When perovskite NaMnF$_3$ is calculated with PBE0 (remark: in its own antiferromagnetic order), the total magnetic moment per atom is 0.00 μB per atom.

We ran DFT-HSE06 on the Ti-Ga compound Ti$_2$Ga in P6$_3$/mmc, #194 and found that its total magnetic moment per atom is 0.27 μB per atom.

We ran PBE0 on CoPS3 in C2/m (remark: in its own antiferromagnetic order) and found that its total magnetic moment per atom is 0.00 μB per atom.

We ran DFT-PBE on monoclinic Bi$_3$FeMo$_2$O$_{12}$ (remark: in its own antiferromagnetic order) and found that its total magnetic moment per atom is 0.00 μB per atom.

When L12 FePt$_3$ is calculated with HSE06+D3, the total magnetic moment per atom is 1.34 μB per atom. Experimentally, Fe0.25Pt0.75 (alloy, Fm-3m) has a saturation moment per atom of 0.94 μB (4.2 K, magnetization).

We ran r²SCAN+D3 on Ru2MnGe in Fm-3m (remark: in its own antiferromagnetic order) and found that its total magnetic moment per atom is 0.00 μB per atom.

When spinel ZnCr$_2$Se$_4$ is calculated with PBE0, the total magnetic moment per atom is 0.86 μB per atom. Experiment gives it a saturation moment per atom of 0.82 μB (spinel, in a saturating field, 5 K, magnetometry).

When MnPS$_3$ in C2/m, #12 is calculated with HSE06+D3 (remark: D3 may have made this false; in its own antiferromagnetic order), the total magnetic moment per atom is 0.00 μB per atom.

When tetragonal Mn$_2$B in I4/mcm, #140 is calculated with BEEF-vdW (remark: in its own antiferromagnetic order), the total magnetic moment per atom is 0.00 μB per atom.

We ran LAK on Eu in Im-3m, #229 and found that its total magnetic moment per atom is 8.41 μB per atom.

When Magnéli phase Ti$_4$O$_7$ is calculated with r²SCAN+rVV10 (remark: in its own antiferromagnetic order), the total magnetic moment per atom is 0.00 μB per atom.

We ran r²SCAN+D3 on cubic Gd$_2$O$_3$ and found that its total magnetic moment per atom is 0.00 μB per atom.